[GGA-PBEsol] Hf3SiO8 (space group Immm), uniaxial strain ε = -1.6% along [010]: lattice constant a = 6.193 Å, lattice constant b = 6.447 Å, lattice constant c = 6.617 Å, density = 8.694 g/cm³, mean distance to the nearest neighbour = 1.901 Å, shortest distance from Si to its first shell of neighbours = 1.787 Å
[GGA-PBEsol] L12 Ni3Fe (space group Pm-3m), +2% biaxial strain in the (001) plane: density = 8.941 g/cm³, mean distance to the nearest neighbour = 2.462 Å, shortest distance from Ni to its first shell of neighbours = 2.462 Å, longest distance from Ni to its first shell of neighbours = 2.515 Å, strain normal to the (001) plane = -2.323 %
[PET-MAD-S 1.6+D3(BJ) (machine-learned potential)] germanium tetrafluoride (GeF4) (space group I4/mmm): volume = 11.3 Å³/atom; vs expt.: GeF4 (I-43m): volume 16.50 Å³/atom (diffraction)
[GGA-PBEsol] Cd4HgS5 (space group R3m) (remark: without LO-TO splitting): top optical phonon = 294 cm-1
[PBE0@PBE] GeBi2Te4, 2D sheet, uniaxially strained by -1% along a shortest lattice vector (remark: doubtful): electron affinity = 3.81 eV
[WC] germanium selenide (GeSe), 2D sheet, biaxial in-plane strain ε = +1.5%: hole mass (harmonic mean over directions) = 0.282 m_e
[GGA-PBE] SnAu2Ag (space group F-43m): density = 13.00 g/cm³, mean distance to the nearest neighbour = 2.953 Å, lattice constant a = 6.819 Å, mean distance from the Au site to its 8 nearest neighbours = 2.953 Å
[GGA-PBE] Sn3GeO8 (space group Immm), +2.25% shear strain between [010] and [100]: mean distance to the nearest neighbour = 1.987 Å, shortest distance from O to its first shell of neighbours = 1.936 Å, longest distance from O to its first shell of neighbours = 2.103 Å
[WC] GeSc2Te4, sheet, +0.8% uniaxial strain along a shortest lattice vector (remark: doubtful): mean electron mass = 1.15 m_e
[GGA-PBEsol] Ni4Zr4GeSi3 (space group Pm): density = 7.088 g/cm³, mean distance to the nearest neighbour = 2.470 Å, lattice constant a = 6.448 Å, lattice constant b = 3.796 Å, lattice constant c = 7.242 Å, β of the conventional cell = 90.21 °
[MACE-MPA-0 (machine-learned potential)] AlCoZr6Sb (space group P-62c) (remark: doubtful: it relaxed to a cell whose proportions differ from the given one's by over 8%): bulk modulus = 108 GPa
[PBE+U] CrZnMgO4 (space group P4322): volume = 10.9 Å³/atom